Within r2SCAN+D3(BJ), In2TeSe (space group #8) (+2% uniaxial strain along [010]) (remark: without LO-TO splitting) is found to have a highest Γ-point phonon frequency of 206 1/cm.
PbSi4C5 (space group Imm2) was studied in r²SCAN (remark: without LO-TO splitting), where its highest Γ-point phonon frequency equals 877 1/cm.
When unstrained WSnO4 (Pnna) is measured, the highest zone-centre phonon is 778 cm⁻¹ (powder, micro-Raman spectroscopy). WSnO4 (space group #52) (+0.5% biaxial strain in the (001) plane) was studied in HSE06 (remark: without LO-TO splitting), where its highest Γ-point phonon frequency equals 1000 1/cm.
Within GGA-PBEsol, ScPtPdZn (space group #119) (remark: without LO-TO splitting) is found to have a highest Γ-point phonon frequency of 263 1/cm.